Relaxed structures from a DFT study of Ca on Ti's site in Pb2ZrTiO6 (R3m)

They can include metastable forms and reference structures, such as a clean host or a free molecule. Learned potentials proposed many of the starting structures, and made any amorphous part.

A periodic cell (CaO36Pb12Ti5Zr6, charge -2), relaxed in r2SCAN with forces of up to 0.23 eV/Å left:
60
Lattice="5.7339 -6.621 -4.7477 -2.867 8.2762 -4.7477 5.7339 6.621 4.7477" pbc="T T T"
O 3.282 0.036 -7.8
O 4.056 2.827 -7.803
Ca 2.876 1.656 -6.251
O 5.611 -1.672 -5.279
O 4.744 1.026 -5.266
O 2.527 3.605 -5.278
O 4.372 5.726 -5.271
O 7.227 5.943 -5.275
O 1.457 6.1 -5.188
Pb 5.759 3.223 -4.816
Pb 0.057 3.378 -4.822
Zr 8.605 4.916 -3.886
Zr 5.731 -0.026 -3.844
Zr 2.887 4.987 -3.849
O 6.968 8.728 -3.016
O 7.186 -1.054 -2.852
O 6.021 1.751 -2.852
O 1.251 4.278 -2.858
O 4.082 9.276 -2.86
O 3.116 -3.246 -2.809
O 4.105 -0.692 -2.836
O 0.216 1.735 -2.848
O 4.288 3.905 -2.849
O 7.016 4.299 -2.766
O 3.039 6.783 -2.839
O 1.358 8.889 -2.808
Pb 5.758 -3.33 -2.463
Pb 8.578 1.603 -2.491
Pb -0.009 6.624 -2.469
Pb 5.781 6.657 -2.461
Pb 2.838 1.676 -2.446
Ti 2.875 -1.659 -1.483
Ti 8.594 -1.648 -1.495
Ti -0.004 3.322 -1.497
Ti 5.725 3.331 -1.489
Ti 2.889 8.238 -1.474
O 2.621 0.015 -0.577
O 8.36 0.042 -0.619
O 4.392 2.251 -0.61
O 1.569 2.678 -0.636
O 4.42 7.599 -0.556
O 4.422 12.172 -0.599
O 10.153 2.354 -0.521
O 7.227 2.676 -0.518
O 7.138 6.952 -0.522
O 2.659 9.907 -0.535
O 5.431 4.838 -0.447
O 1.686 7.27 -0.435
Pb 5.736 -0.019 -0.059
Pb 2.848 4.99 -0.065
Pb 8.535 4.974 -0.067
Zr 2.899 1.687 0.851
Zr 8.569 1.677 0.851
Zr 5.726 6.614 0.902
O 3.071 3.42 1.889
O 7.122 5.499 1.898
O 4.078 5.927 1.904
O 4.304 10.533 1.901
Pb 5.749 3.303 2.291
Pb 5.736 6.622 4.688

A periodic cell (CaO36Pb12Ti5Zr6), relaxed in r2SCAN with forces of up to 0.12 eV/Å left:
60
Lattice="5.7339 -6.621 -4.7477 -2.867 8.2762 -4.7477 5.7339 6.621 4.7477" pbc="T T T"
O 4.438 2.148 -7.859
Ca 2.975 1.703 -6.188
O 7.028 5.572 -5.359
O 2.569 3.647 -5.327
O 4.216 5.924 -5.275
O 5.97 -1.766 -5.177
O 4.331 0.316 -5.242
O 1.339 6.008 -5.066
Pb 0.159 3.261 -4.915
Pb 3.083 -1.694 -4.843
Pb 5.845 3.47 -4.792
Zr 8.598 5 -3.958
Zr 5.797 0.045 -3.858
Zr 2.848 4.99 -3.847
O 7.335 8.412 -3.252
O 7.911 7.021 -3.163
O 7.343 -0.871 -2.894
O 4.368 -1.087 -2.812
O 5.642 1.722 -2.758
O 1.31 4.047 -2.83
O 4.363 4.095 -2.842
O 7.08 4.08 -2.847
O 2.775 6.765 -2.761
O 1.658 9.208 -2.838
O 4.39 8.932 -2.711
Pb 5.849 -3.158 -2.519
Pb 8.777 1.722 -2.535
Pb 0.046 6.609 -2.472
Pb 3.05 1.739 -2.449
Pb 5.533 6.627 -2.396
Ti 2.959 -1.677 -1.518
Ti 8.605 -1.615 -1.526
Ti 5.788 3.34 -1.473
Ti 0.061 3.354 -1.482
Ti 2.86 8.294 -1.452
O 8.571 0.042 -0.668
O 2.984 0.095 -0.727
O 1.428 2.375 -0.607
O 4.283 2.568 -0.576
O 5.728 4.945 -0.516
O 1.324 7.619 -0.536
O 6.762 7.622 -0.538
O 4.231 12.592 -0.491
Pb 0.357 0.127 -0.407
O 7.13 2.467 -0.392
O 10.033 2.542 -0.45
O 4.048 7.322 -0.37
O 2.921 9.967 -0.412
Pb 5.725 -0.075 -0.057
Pb 2.895 4.979 -0.067
Zr 8.572 1.61 0.796
Zr 2.968 1.674 0.867
Zr 5.772 6.622 0.891
O 2.681 3.353 1.909
O 4.295 5.549 1.934
O 7.294 5.715 1.873
O 5.479 8.369 1.951
O 8.685 3.203 2.103
O 4.251 11.01 2.121
Pb 5.786 3.433 2.241

A periodic cell (CaO36Pb12Ti5Zr6, charge +2), relaxed in r2SCAN with forces of up to 0.15 eV/Å left:
60
Lattice="5.7339 -6.621 -4.7477 -2.867 8.2762 -4.7477 5.7339 6.621 4.7477" pbc="T T T"
O 4.454 2.026 -7.867
Ca 2.915 1.655 -6.211
O 7.136 5.588 -5.377
O 4.362 0.273 -5.349
O 4.273 6.017 -5.267
O 1.434 5.848 -5.185
O 5.974 -1.823 -5.103
O 3.206 3.502 -5.097
O -1.431 6.044 -5.087
Pb 3.079 -1.709 -4.899
Pb 5.637 3.546 -4.842
Zr 8.612 4.838 -4.016
Zr 5.749 0.063 -3.87
Zr 2.773 4.99 -3.855
O 7.243 7.206 -3.231
O 7.274 8.668 -3.192
O 7.287 -0.852 -2.857
O 5.519 1.856 -2.858
O 4.336 -1.052 -2.841
O 7.234 4.051 -2.762
O 4.63 4.64 -2.827
O 2.829 6.812 -2.812
O 1.756 9.299 -2.84
O 1.424 3.981 -2.75
O -1.37 4.43 -2.661
O 4.61 8.684 -2.721
Pb -0.043 6.538 -2.564
Pb 5.925 -3.081 -2.51
Pb 8.722 1.668 -2.523
Pb 2.982 1.635 -2.435
Pb 5.342 6.636 -2.182
Ti 2.923 -1.705 -1.511
Ti 8.629 -1.587 -1.484
Ti 5.822 3.34 -1.482
Ti 2.742 8.256 -1.496
Ti 0.058 3.34 -1.449
O 3.124 0.056 -0.671
O 8.663 0.084 -0.695
O 1.375 2.265 -0.573
O 4.232 2.672 -0.616
O 6.699 7.594 -0.563
O 9.977 2.596 -0.477
O 5.831 5 -0.52
O 4.063 7.215 -0.454
O 1.345 7.622 -0.527
O 3.174 9.895 -0.458
Pb 0.282 0.056 -0.375
O 7.037 2.404 -0.401
Pb 5.774 -0.109 -0.152
Pb 2.845 4.93 -0.062
Pb 5.734 9.795 -0.128
Zr 2.947 1.621 0.844
Zr 8.574 1.673 0.808
Zr 5.772 6.596 0.961
O 2.673 3.307 1.921
O 4.273 5.528 1.887
O 5.432 8.398 1.899
O 7.297 5.809 1.994
O 8.539 3.252 2.097
Pb 5.659 3.403 2.163

A periodic cell (CaO36Pb12Ti5Zr6, charge -1, atomic moments summing to 0.9 μB), relaxed in r2SCAN with forces of up to 0.25 eV/Å left:
60
Lattice="5.7339 -6.621 -4.7477 -2.867 8.2762 -4.7477 5.7339 6.621 4.7477" pbc="T T T"
O 3.381 0.045 -7.808
O 4.028 2.862 -7.807
Ca 2.867 1.664 -6.26
O 5.579 -1.661 -5.294
O 4.74 1.023 -5.272
O 2.465 3.615 -5.283
O 4.378 5.695 -5.283
O 7.245 5.963 -5.267
O 1.461 6.132 -5.178
Pb 5.779 3.25 -4.817
Pb 0.046 3.391 -4.835
Zr 8.615 4.92 -3.897
Zr 2.898 5.001 -3.86
Zr 5.734 -0.023 -3.835
O 6.951 8.683 -3.033
O 7.182 -1.075 -2.858
O 0.248 1.756 -2.857
O 6.033 1.76 -2.865
O 1.211 4.354 -2.863
O 3.072 6.789 -2.851
O 4.056 9.299 -2.859
O 3.141 -3.254 -2.801
O 4.105 -0.684 -2.831
O 4.276 3.905 -2.848
O 7.013 4.329 -2.77
O 1.321 8.832 -2.823
Pb 5.752 -3.317 -2.475
Pb 8.575 1.621 -2.49
Pb 2.847 1.658 -2.453
Pb 5.766 6.641 -2.462
Pb 0.017 6.622 -2.421
Ti 2.879 -1.66 -1.484
Ti 8.594 -1.638 -1.495
Ti -0.017 3.313 -1.502
Ti 5.716 3.33 -1.486
Ti 2.894 8.243 -1.477
O 1.575 2.705 -0.651
O 2.592 0.022 -0.591
O 8.344 0.033 -0.619
O 4.4 2.243 -0.607
O 4.437 12.146 -0.604
O 10.159 2.343 -0.522
O 7.241 2.679 -0.533
O 7.133 6.943 -0.538
O 1.663 7.249 -0.477
O 4.41 7.612 -0.549
O 2.623 9.902 -0.533
O 5.424 4.833 -0.44
Pb 5.723 -0.004 -0.076
Pb 2.856 4.976 -0.071
Pb 8.531 4.966 -0.075
Zr 2.878 1.684 0.845
Zr 8.557 1.671 0.861
Zr 5.721 6.622 0.896
O 3.099 3.409 1.884
O 7.117 5.498 1.895
O 4.089 5.926 1.917
O 4.287 10.511 1.895
Pb 5.726 3.333 2.273
Pb 5.729 6.636 4.665

A periodic cell (CaO36Pb12Ti5Zr6, charge +1, atomic moments summing to 0.9 μB), relaxed in r2SCAN with forces of up to 0.40 eV/Å left:
60
Lattice="5.7339 -6.621 -4.7477 -2.867 8.2762 -4.7477 5.7339 6.621 4.7477" pbc="T T T"
Ca 2.953 1.65 -6.203
O 4.384 0.261 -5.342
O 7.132 5.612 -5.339
O 3.169 3.57 -5.221
O 1.432 5.843 -5.208
O 4.307 6.011 -5.193
O 6.017 -1.817 -5.135
Pb 3.059 -1.691 -4.911
Pb 5.641 3.503 -4.81
Zr 8.621 4.839 -4.021
Zr 5.777 0.04 -3.875
Zr 2.784 4.96 -3.842
O 7.444 7.419 -3.284
O -1.266 8.613 -3.131
O 7.316 8.877 -3.127
O 4.321 -1.051 -2.869
O 7.297 -0.876 -2.824
O 5.556 1.789 -2.847
O 1.369 3.949 -2.818
O 7.168 4.116 -2.779
O 4.473 4.317 -2.799
O 2.804 6.781 -2.81
O 4.496 8.81 -2.751
O 1.727 9.276 -2.835
O -1.393 4.445 -2.655
Pb -0.024 6.54 -2.553
Pb 5.909 -3.13 -2.456
Pb 8.708 1.669 -2.497
Pb 3.014 1.634 -2.425
Pb 5.432 6.62 -2.33
Ti 2.928 -1.699 -1.513
Ti 8.631 -1.581 -1.465
Ti 0.054 3.332 -1.453
Ti 5.771 3.354 -1.486
Ti 2.794 8.226 -1.48
O 3.132 0.052 -0.673
O 8.7 0.088 -0.662
O 1.378 2.274 -0.584
O 4.235 2.616 -0.57
O 9.948 2.657 -0.509
O 5.772 4.926 -0.453
O 1.363 7.595 -0.525
O 6.768 7.601 -0.514
Pb 0.281 0.028 -0.402
O 7.043 2.391 -0.448
O 4.085 7.259 -0.445
O 3.138 9.895 -0.436
O 4.291 12.666 -0.351
Pb 5.749 -0.075 -0.11
Pb 2.883 4.933 -0.058
Pb 5.763 9.758 -0.141
Zr 8.538 1.707 0.804
Zr 2.935 1.608 0.862
Zr 5.77 6.589 0.911
O 2.683 3.306 1.943
O 4.273 5.53 1.91
O 5.402 8.388 1.893
O 7.276 5.838 2.013
O 8.517 3.306 2.057
Pb 5.638 3.381 2.162

A periodic cell (CaO36Pb12Ti5Zr6, charge +2), relaxed in r2SCAN with forces of up to 0.19 eV/Å left:
60
Lattice="5.7339 -6.621 -4.7477 -2.867 8.2762 -4.7477 5.7339 6.621 4.7477" pbc="T T T"
O 3.98 2.891 -7.918
O 3.745 -0.08 -7.713
Ca 2.927 1.627 -6.276
O 5.406 -1.606 -5.35
O 4.967 1.07 -5.381
O 4.347 5.743 -5.308
O 2.491 3.585 -5.248
O 7.212 5.968 -5.182
O 1.406 6.166 -5.201
Pb 0.076 3.497 -4.998
Pb 5.804 3.338 -4.854
Zr 8.658 4.881 -3.906
Zr 2.91 5.035 -3.884
Zr 5.713 -0.058 -3.816
O 6.96 8.693 -3.013
O 7.209 -1.138 -2.947
O 4.088 -0.685 -2.853
O 6 1.764 -2.869
O 1.037 4.705 -2.91
O 3.167 6.826 -2.913
O 3.088 -3.294 -2.774
O 4.225 3.92 -2.833
O 1.091 8.507 -2.774
O 4.008 9.306 -2.816
O 0.382 1.792 -2.734
O 7.039 4.36 -2.729
Pb 8.537 1.634 -2.558
Pb 5.69 -3.347 -2.534
Pb 2.888 1.703 -2.483
Pb 5.767 6.56 -2.51
Pb 0.118 6.562 -2.29
Ti 2.841 -1.624 -1.511
Ti -0.099 3.343 -1.541
Ti 5.669 3.257 -1.509
Ti 3.03 8.223 -1.519
Ti 8.622 -1.646 -1.432
O 2.522 0.1 -0.662
O 8.335 0.039 -0.63
O 4.442 2.178 -0.577
O 1.784 3.125 -0.646
O 1.827 6.755 -0.591
O 7.12 6.89 -0.555
O 4.375 12.144 -0.647
O 10.236 2.346 -0.463
O 7.175 2.742 -0.49
O 4.427 7.703 -0.49
O 2.528 9.774 -0.463
O 5.055 4.867 -0.441
Pb 5.749 -0.091 -0.15
Pb 8.522 4.915 -0.133
Pb 2.907 4.915 0.133
Zr 2.89 1.599 0.833
Zr 8.564 1.649 0.858
Zr 5.756 6.704 0.915
O 3.148 3.393 1.857
O 7.071 5.475 1.863
O 4.053 5.942 1.872
O 4.25 10.376 1.913
Pb 5.816 3.384 2.175
Pb 5.72 6.636 4.617

A periodic cell (CaO36Pb12Ti5Zr6), relaxed in r2SCAN with forces of up to 0.28 eV/Å left:
60
Lattice="5.7339 -6.621 -4.7477 -2.867 8.2762 -4.7477 5.7339 6.621 4.7477" pbc="T T T"
O 1.841 3.265 -7.707
Pb 2.896 5.045 -6.964
Ca 2.863 1.658 -6.287
O 6.934 5.476 -5.395
O 6.068 -1.788 -5.254
O 3.249 3.639 -5.316
O 1.316 5.607 -5.298
O 4.112 6.133 -5.321
O 4.304 0.345 -5.177
Pb 2.959 -1.656 -4.906
Pb 5.7 3.344 -4.854
Zr 5.821 -0.011 -3.872
Zr 8.532 4.955 -3.912
Zr 2.835 4.983 -3.786
O 8.067 6.706 -3.102
O -1.249 8.583 -3.123
O 7.882 -3.347 -2.874
O 4.627 -1.471 -2.877
O 7.49 -0.668 -2.857
O 1.726 -0.636 -2.874
O 1.407 3.899 -2.88
O 7.15 3.881 -2.847
O 4.443 4.198 -2.836
O -1.341 4.331 -2.816
O 2.689 6.79 -2.848
O 4.44 8.917 -2.751
O 1.607 9.316 -2.84
O 5.518 1.626 -2.746
Pb 2.92 1.658 -2.51
Pb 8.637 1.777 -2.522
Pb -0.04 6.554 -2.456
Pb 5.699 6.622 -2.462
Ti 2.808 -1.707 -1.506
Ti 8.608 -1.547 -1.477
Ti 0.02 3.292 -1.493
Ti 5.73 3.313 -1.477
Ti 2.859 8.234 -1.464
O 3.205 0.014 -0.709
O 1.333 2.208 -0.657
O 9.891 2.712 -0.622
O 7.065 2.353 -0.492
O 4.211 2.65 -0.511
O 5.85 4.922 -0.522
O 1.326 7.595 -0.537
O 6.718 7.608 -0.549
O 3.046 9.91 -0.527
O 4.209 12.653 -0.503
O 8.841 -0.022 -0.442
O 4.031 7.239 -0.421
Pb 5.737 0.035 -0.087
Pb 2.876 4.964 -0.085
Pb 5.672 9.844 -0.087
Zr 2.849 1.597 0.808
Zr 8.6 1.751 0.874
Zr 5.748 6.581 0.896
O 8.269 3.454 1.921
O 4.316 5.405 1.92
O 5.423 8.35 1.873
Pb 5.684 3.218 2.226
Pb 5.775 6.614 4.602

A periodic cell (CaO36Pb12Ti5Zr6, charge +2), relaxed in HSE06 with forces of up to 0.19 eV/Å left:
60
Lattice="5.7339 -6.621 -4.7477 -2.867 8.2762 -4.7477 5.7339 6.621 4.7477" pbc="T T T"
O 4.449 2.057 -7.863
Ca 2.913 1.694 -6.193
O 7.144 5.621 -5.385
O 4.353 0.3 -5.328
O 4.275 6.024 -5.302
O 1.434 5.836 -5.205
O 5.918 -1.841 -5.122
O 3.22 3.489 -5.013
Pb 3.116 -1.7 -4.837
Pb 5.611 3.574 -4.798
Zr 5.745 0.095 -3.859
Zr 2.759 5.004 -3.843
O 7.25 7.243 -3.195
O 7.273 8.663 -3.196
O 7.276 -0.872 -2.885
O 5.527 1.875 -2.875
O 4.346 -1.033 -2.835
O 7.212 4.065 -2.782
O 4.631 4.763 -2.828
O 2.716 6.838 -2.84
O 4.606 8.626 -2.802
O 1.747 9.304 -2.846
O 1.405 4.007 -2.748
O -1.373 4.372 -2.715
Pb 5.935 -3.021 -2.497
Pb 8.769 1.673 -2.484
Pb -0.076 6.516 -2.533
Pb 2.998 1.634 -2.415
Pb 5.388 6.662 -2.162
Ti 2.905 -1.725 -1.485
Ti 8.632 -1.571 -1.487
Ti 2.706 8.226 -1.514
Ti 0.069 3.334 -1.439
Ti 5.856 3.338 -1.449
O 3.097 0.033 -0.667
O 8.661 0.068 -0.711
O 1.382 2.276 -0.581
O 4.255 2.654 -0.637
O 6.703 7.577 -0.559
O 9.988 2.547 -0.508
O 5.843 4.968 -0.506
O 4.076 7.208 -0.516
O 1.354 7.588 -0.538
O 3.149 9.885 -0.485
O 7.062 2.402 -0.422
O 4.309 12.632 -0.368
Pb 0.303 0.072 -0.343
Pb 5.758 -0.108 -0.115
Pb 5.723 9.768 -0.067
Pb 2.855 4.939 -0.042
Zr 2.872 11.419 0.718
Zr 8.583 1.668 0.818
Zr 2.949 1.621 0.853
Zr 5.792 6.562 0.954
O 2.713 3.32 1.889
O 4.26 5.558 1.869
O 5.46 8.368 1.883
O 7.301 5.779 1.98
O 8.574 3.251 2.061
Pb 5.613 3.405 2.189

A periodic cell (CaO36Pb12Ti5Zr6), relaxed in HSE06:
60
Lattice="5.7339 -6.621 -4.7477 -2.867 8.2762 -4.7477 5.7339 6.621 4.7477" pbc="T T T"
O 4.428 2.184 -7.859
Ca 2.977 1.7 -6.199
O 7.026 5.602 -5.368
O 2.571 3.629 -5.311
O 4.22 5.916 -5.288
O 5.938 -1.781 -5.187
O 4.35 0.34 -5.24
O 1.337 5.995 -5.104
Pb 0.17 3.237 -4.875
Pb 3.095 -1.668 -4.802
Pb 5.821 3.48 -4.752
Pb 2.858 8.203 -4.756
Zr 8.6 4.979 -3.966
Zr 5.796 0.06 -3.84
Zr 2.843 4.977 -3.837
O 7.915 7.033 -3.153
O 7.34 8.388 -3.243
O 7.329 -0.884 -2.897
O 4.357 4.097 -2.856
O 7.066 4.09 -2.87
O 1.643 9.178 -2.853
O 4.355 -1.068 -2.821
O 5.65 1.735 -2.778
O 1.301 4.059 -2.829
O 2.776 6.763 -2.784
O 4.377 8.94 -2.752
Pb 5.851 -3.152 -2.465
Pb 8.81 1.72 -2.502
Pb 3.054 1.728 -2.426
Pb 0.043 6.609 -2.433
Pb 5.553 6.642 -2.384
Ti 2.96 -1.675 -1.502
Ti 8.602 -1.606 -1.514
Ti 5.788 3.347 -1.463
Ti 0.073 3.352 -1.465
Ti 2.854 8.28 -1.445
O 8.568 0.031 -0.671
O 2.968 0.08 -0.72
O 1.435 2.381 -0.621
O 4.294 2.555 -0.591
O 10.044 2.513 -0.481
O 5.716 4.93 -0.527
O 1.351 7.576 -0.547
O 6.782 7.604 -0.535
O 4.228 12.578 -0.516
Pb 0.352 0.134 -0.367
O 7.136 2.48 -0.416
O 4.064 7.349 -0.411
O 2.896 9.969 -0.442
Pb 2.892 4.981 -0.02
Zr 8.55 1.632 0.788
Zr 2.972 1.676 0.878
Zr 5.783 6.618 0.89
O 2.705 3.364 1.886
O 4.279 5.583 1.918
O 7.285 5.707 1.862
O 5.498 8.362 1.933
O 8.689 3.214 2.065
O 4.243 10.993 2.086
Pb 5.775 3.444 2.268

A periodic cell (CaO36Pb12Ti5Zr6, charge -1, net moment 1 μB), relaxed in HSE06:
60
Lattice="5.7339 -6.621 -4.7477 -2.867 8.2762 -4.7477 5.7339 6.621 4.7477" pbc="T T T"
O 3.456 0.005 -7.779
O 4.012 2.845 -7.84
Ca 2.88 1.666 -6.257
O 5.593 -1.666 -5.316
O 4.753 0.962 -5.327
O 4.357 5.763 -5.285
O 7.219 5.939 -5.259
O 2.549 3.607 -5.249
O 1.433 6.095 -5.221
Pb 5.793 3.251 -4.761
Pb 0.073 3.428 -4.812
Zr 8.631 4.893 -3.897
Zr 2.921 5.019 -3.852
Zr 5.737 -0.038 -3.823
O 6.969 8.724 -3.028
O 7.219 -1.02 -2.87
O 4.117 -0.722 -2.861
O 0.246 1.788 -2.879
O 5.971 1.754 -2.891
O 1.163 4.474 -2.882
O 3.063 6.804 -2.866
O 4.046 9.269 -2.881
O 3.071 -3.253 -2.83
O 4.282 3.958 -2.827
O 7.029 4.285 -2.808
O 1.24 8.753 -2.845
Pb 8.54 1.606 -2.465
Pb 5.75 -3.327 -2.436
Pb 2.858 1.648 -2.408
Pb 5.774 6.651 -2.443
Pb 0.027 6.602 -2.337
Ti 2.876 -1.653 -1.482
Ti 8.608 -1.639 -1.478
Ti -0.047 3.3 -1.495
Ti 5.716 3.34 -1.466
Ti 2.907 8.225 -1.476
O 1.552 2.686 -0.685
O 2.628 0.03 -0.625
O 8.4 0.028 -0.629
O 4.382 2.285 -0.597
O 7.225 2.626 -0.57
O 4.375 7.577 -0.556
O 2.648 9.894 -0.557
O 4.401 12.192 -0.635
O 10.15 2.364 -0.534
O 5.497 4.827 -0.45
O 7.112 6.996 -0.545
O 1.653 7.235 -0.523
Pb 5.707 -0.021 -0.032
Pb 2.878 4.982 -0.016
Pb 8.507 4.976 -0.028
Zr 2.86 1.688 0.844
Zr 8.543 1.668 0.862
Zr 5.734 6.651 0.904
O 3.04 3.39 1.899
O 7.131 5.538 1.877
O 4.13 5.876 1.906
O 4.283 10.485 1.879
Pb 5.758 3.374 2.294
Pb 5.732 6.635 4.696

A periodic cell (CaO36Pb12Ti5Zr6, charge -2), relaxed in HSE06 with forces of up to 0.12 eV/Å left:
60
Lattice="5.7339 -6.621 -4.7477 -2.867 8.2762 -4.7477 5.7339 6.621 4.7477" pbc="T T T"
O 3.179 0.032 -7.799
O 4.092 2.761 -7.809
Ca 2.879 1.661 -6.235
O 5.682 -1.68 -5.295
O 4.7 0.944 -5.278
O 2.626 3.613 -5.291
O 4.344 5.795 -5.286
O 7.207 5.891 -5.311
O 1.424 6.039 -5.208
Pb 5.765 3.185 -4.752
Pb 0.071 3.403 -4.753
Pb 2.862 8.262 -4.74
Zr 8.6 4.903 -3.888
Zr 5.723 -0.041 -3.834
Zr 2.905 4.987 -3.834
O 6.999 8.795 -3.011
O 7.225 -0.993 -2.864
O 0.15 1.748 -2.867
O 5.971 1.738 -2.877
O 4.322 3.944 -2.863
O 1.292 4.228 -2.876
O 2.995 6.784 -2.857
O 4.114 9.222 -2.887
O 3.038 -3.232 -2.831
O 4.132 -0.759 -2.848
O 7.029 4.232 -2.806
O 1.386 8.928 -2.839
Pb 8.552 1.581 -2.452
Pb 5.781 -3.352 -2.423
Pb 2.823 1.682 -2.401
Pb -0.026 6.621 -2.423
Pb 5.814 6.701 -2.434
Ti 2.884 -1.657 -1.471
Ti 8.599 -1.652 -1.485
Ti -0.016 3.32 -1.484
Ti 5.724 3.343 -1.481
Ti 2.887 8.23 -1.476
O 1.539 2.624 -0.655
O 2.678 0.017 -0.601
O 8.435 0.039 -0.63
O 4.357 2.308 -0.63
O 7.21 2.613 -0.561
O 4.377 7.54 -0.578
O 2.725 9.911 -0.564
O 4.385 12.231 -0.61
O 10.124 2.407 -0.545
O 5.506 4.832 -0.467
O 7.101 7.02 -0.533
O 1.647 7.319 -0.476
Pb 0.006 0.003 -0.014
Pb 2.851 4.999 -0.004
Pb 8.505 4.997 0.005
Zr 8.562 1.69 0.849
Zr 2.906 1.687 0.851
Zr 5.716 6.63 0.908
O 2.99 3.419 1.877
O 7.14 5.555 1.88
O 4.107 5.864 1.885
O 4.353 10.6 1.881
Pb 5.763 3.314 2.322

A periodic cell (CaO36Pb12Ti5Zr6, charge -1, net moment 1 μB), relaxed in HSE06 with forces of up to 0.10 eV/Å left:
60
Lattice="5.7339 -6.621 -4.7477 -2.867 8.2762 -4.7477 5.7339 6.621 4.7477" pbc="T T T"
O 3.291 0.053 -7.826
O 4.043 2.798 -7.817
Ca 2.863 1.642 -6.273
O 5.658 -1.691 -5.261
O 4.711 0.987 -5.267
O 2.577 3.604 -5.315
O 4.378 5.749 -5.296
O 7.227 5.93 -5.316
O 1.433 6.083 -5.157
Pb 5.737 3.223 -4.782
Pb 0.046 3.398 -4.773
Pb 2.885 8.231 -4.777
Zr 8.613 4.939 -3.886
Zr 2.887 4.95 -3.852
Zr 5.725 -0.012 -3.828
O 6.838 8.581 -2.98
O 7.219 -0.996 -2.864
O 0.175 1.733 -2.855
O 6.053 1.794 -2.876
O 4.28 3.862 -2.881
O 1.276 4.247 -2.856
O 3.248 6.764 -2.866
O 4.048 9.329 -2.886
O 3.107 -3.275 -2.811
O 4.15 -0.732 -2.814
O 6.937 4.472 -2.784
O 1.376 8.839 -2.84
Pb 5.805 -3.319 -2.463
Pb 8.585 1.544 -2.478
Pb 2.792 1.68 -2.416
Pb -0.029 6.609 -2.432
Pb 5.752 6.618 -2.331
Ti 2.904 -1.662 -1.46
Ti 8.602 -1.661 -1.485
Ti -0.019 3.321 -1.463
Ti 5.692 3.313 -1.473
Ti 2.883 8.276 -1.471
O 2.629 0.003 -0.591
O 8.383 0.047 -0.643
O 4.38 2.282 -0.608
O 1.553 2.635 -0.648
O 7.107 6.936 -0.575
O 4.44 7.601 -0.602
O 4.402 12.202 -0.619
O 10.158 2.366 -0.494
O 7.221 2.687 -0.546
O 5.405 4.857 -0.507
O 1.691 7.293 -0.497
O 2.7 9.895 -0.518
Pb 8.554 4.937 -0.009
Pb 2.827 4.98 -0.037
Zr 2.898 1.665 0.866
Zr 8.541 1.662 0.85
Zr 5.722 6.615 0.917
O 3.012 3.398 1.878
O 7.148 5.524 1.869
O 4.106 5.887 1.884
O 4.302 10.581 1.922
Pb 5.777 3.335 2.291
Pb 5.769 6.601 4.679

A periodic cell (CaO36Pb12Ti5Zr6, charge +1, net moment 1 μB), relaxed in HSE06 with forces of up to 0.19 eV/Å left:
60
Lattice="5.7339 -6.621 -4.7477 -2.867 8.2762 -4.7477 5.7339 6.621 4.7477" pbc="T T T"
O 4.449 2.019 -7.882
Ca 2.953 1.666 -6.197
O 7.146 5.649 -5.351
O 4.391 0.29 -5.342
O 5.975 -1.826 -5.154
O 3.122 3.572 -5.217
O 1.431 5.859 -5.211
O 4.316 6.004 -5.231
Pb 3.097 -1.683 -4.848
Pb 5.621 3.524 -4.746
Zr 5.772 0.046 -3.856
Zr 2.78 4.957 -3.825
O 7.414 7.481 -3.258
O 7.294 8.884 -3.117
O 4.317 -1.026 -2.86
O 5.566 1.794 -2.866
O 7.302 -0.878 -2.844
O 1.36 3.968 -2.816
O 7.155 4.114 -2.811
O 4.47 4.338 -2.81
O 2.788 6.78 -2.826
O 4.493 8.799 -2.813
O 1.708 9.239 -2.848
O -1.397 4.416 -2.69
Pb 8.739 1.674 -2.477
Pb -0.039 6.516 -2.525
Pb 5.927 -3.111 -2.41
Pb 3.026 1.62 -2.402
Pb 5.429 6.656 -2.303
Ti 2.926 -1.714 -1.493
Ti 8.631 -1.566 -1.46
Ti 5.776 3.361 -1.475
Ti 2.768 8.204 -1.488
Ti 0.065 3.326 -1.437
O 3.083 0.041 -0.677
O 8.694 0.085 -0.68
O 1.388 2.288 -0.591
O 4.254 2.591 -0.593
O 7.066 2.423 -0.475
O 9.967 2.621 -0.531
O 5.768 4.92 -0.473
O 4.105 7.269 -0.496
O 1.39 7.551 -0.53
O 6.784 7.581 -0.516
O 3.097 9.888 -0.478
Pb 0.31 0.032 -0.384
O 4.292 12.642 -0.376
Pb 5.758 -0.072 -0.063
Pb 5.769 9.727 -0.081
Pb 2.875 4.93 -0.007
Zr 2.886 11.42 0.715
Zr 8.533 1.727 0.806
Zr 2.942 1.606 0.867
Zr 5.784 6.575 0.916
O 2.719 3.303 1.919
O 4.266 5.551 1.894
O 5.433 8.37 1.886
O 8.555 3.309 2.044
O 7.268 5.797 1.989
Pb 5.611 3.401 2.192
